DFT results

Hf1 Se2 Sn1 Te2 [P3m1], P = 1.5 GPa / mBEEF / DOS near E_F (about ±0.4 eV) 0.219 states/eV per atom
Co2 Ga2 Ir1 Mn2 Pd1 [P-4m2] / PET-OMat-S (machine-learned potential) / formation energy per atom -0.31 eV atom⁻¹
Bi2O2Se [I4/mmm], +1.5% uniaxial strain along [100] / PBEsol+D3(BJ) (remark: doubtful: the gap is so narrow that the bands may be inverted) / CBM effective mass 0.16 mₑ [expt.: unstrained Bi2O2Se (I4/mmm): electron mass 0.37 m_e (along c)]
Ir1 Li1 Mn1 O6 [P-31m] / r2SCAN / cell volume per atom 10.4 Å^3/atom
Fe5 Ge1 [P-3m1] / SCAN / magnetic moment per atom 2.13 Bohr magnetons per atom
HfTi3Bi2P2 [P3m1] / PET-MAD-S 1.6 (machine-learned potential) / bulk modulus B 109 GPa
HfZrTaS6 [P3m1] / rev-vdW-DF2 / cell volume per atom 21.1 Å^3/atom
Ba8 H8 Se1 Te3 [C2/m] / r2SCAN (remark: doubtful: it includes the strain energy of another functional's geometry) / formation energy per atom -1.21 eV atom⁻¹
In2GaBP4 [Aem2] / HSE06 / mass density 4.477 g/cc / average nearest-neighbor distance ⟨d_NN⟩ 2.224 Å / lattice parameter a 7.744 Å / b 7.605 Å / c-axis lattice parameter 10.94 Å
H6 Ni1 Pb1 [R-3m] / PBEsol+DMFT / maximum PM-phase persistent d-shell moment 0.043 μ_B / max. d-shell μ_inst 1.001 μ_B
C2 Nb3 P2 Ti1 [P3m1] / r2SCAN+rVV10+SOC / DOS near E_F (about ±0.2 eV) 0.268 states/eV per atom
VNb7 [P4/mmm] / PBEsol / DOS near E_F (about ±0.2 eV) 1.562 states/eV per atom
Br4 I2 K2 Ti1 [C2/m] / HSE06 / formation energy per atom -1.53 eV atom⁻¹
MgSbTe2Br [C2/m] / PET-OMAD-S (machine-learned potential) / VRH shear modulus G 13.83 GPa / VRH-averaged elastic modulus E 34.22 GPa / ν_VRH 0.237 / polycrystalline P-wave velocity 2.784 km s⁻¹ / polycrystalline shear wave velocity 1.634 km s⁻¹ / Debye characteristic temperature from elastic data 171.9 K
Br6 Ca1 La1 Na1 [P3] / r2SCAN+rVV10 / calculated lowest direct band-gap energy E_dir 3.779 eV
Zr6CSn [R-3] / r2SCAN / stiffness matrix element C33 193.8 GPa / stiffness matrix element C44 50.54 GPa / ν_VRH 0.293 / polycrystalline P-wave velocity 5.162 km s⁻¹ / polycrystalline shear wave velocity 2.795 km s⁻¹ / Debye characteristic temperature from elastic data 336.4 K
Ge6 Te8 Ti1 [R-3] / HSE06 / calculated bandgap energy 1.03 eV
Cu2 Ge1 O6 Sn1 [Pmm2], biaxially strained by -1.5% in the (001) plane, cell otherwise fixed / r2SCAN+D3(BJ) / DOS near E_F (about ±0.2 eV) 0.469 states/eV per atom / energy relative to the unstrained structure 4.791 meV/atom / mean biaxial stress (tension positive) -3.841 GPa
Mo2 S7 Ta2 Te1 [P3m1], +0.5% strain applied along the [1-100] axis / rev-vdW-DF2 / DOS near E_F (about ±0.4 eV) 0.370 states/eV per atom / energy relative to the unstrained structure 0.249 meV/atom / tension-positive uniaxial stress 0.866 GPa
Au1 Li1 O4 Sr2 [P4/mmm], under biaxial strain of +2% in the (001) plane / HSE06 / lattice parameter a 5.823 Å / c-axis lattice parameter 3.401 Å / mass density 6.381 g/cc / average nearest-neighbor distance ⟨d_NN⟩ 2.192 Å / min. Li–1NN distance 2.097 Å / largest Li–ligand distance in the first coordination shell 2.097 Å
Ag1 As2 Cu1 Ga4 Te4 [C222], P = 4 GPa / HSE06 / cell volume per atom 25.3 Å^3/atom
Pt3 Sn1 Te8 [P2/m] / MACE-MPA-0 (machine-learned potential) / energy per atom referenced to the P-3m1 atomic arrangement 2.575 meV/atom
Fe3 Mn2 Zn3 [Pmmm] / PBEsol / magnetic moment per atom 1.47 Bohr magnetons per atom
Ge2 O5 Sc2 [P-3m1] / r2SCAN / CBM effective mass 0.60 mₑ
As2 K1 Tl1 Zn2 [P-3m1] / SevenNet-l3i5 (machine-learned potential) / stiffness matrix element C44 8.22 GPa / ν_VRH 0.270 / polycrystalline P-wave velocity 2.909 km s⁻¹ / polycrystalline shear wave velocity 1.632 km s⁻¹ / Debye characteristic temperature from elastic data 182.0 K
α-Sr2CrO4 [I4/mmm], spins 120° spiral / r2SCAN / cell volume per atom 12.8 Å^3/atom [expt.: Sr2CrO4 (Pna21): volume 14.80 Å³/atom (diffraction)]
Ge1 Hf5 Ni4 [P4/mmm] / r2SCAN / DOS near E_F (about ±0.2 eV) 0.757 states/eV per atom
SrCaTe4 [P4/nbm] / r2SCAN / CBM effective mass 0.41 mₑ
Ni3GeSe4 [Amm2] / PBEsol / DOS near E_F (about ±0.4 eV) 0.784 states/eV per atom / energy per atom referenced to the I-42m atomic arrangement 25.01 meV/atom
TiS2 [P63/mmc] / PET-OMat-S (machine-learned potential) (remark: doubtful: it includes the strain energy of another functional's geometry) / energy relative to the 1T phase 140.2 meV/atom
Cs2PdHgBr6 [I4/mmm], -3% uniaxial strain along [100] / evGW0@PBEsol / calculated bandgap energy 2.47 eV
LiH4PCO3 [P21/c], -2.4% strain applied along the [010] axis / r2SCAN+D3(BJ)-ATM / CBM effective mass 0.60 mₑ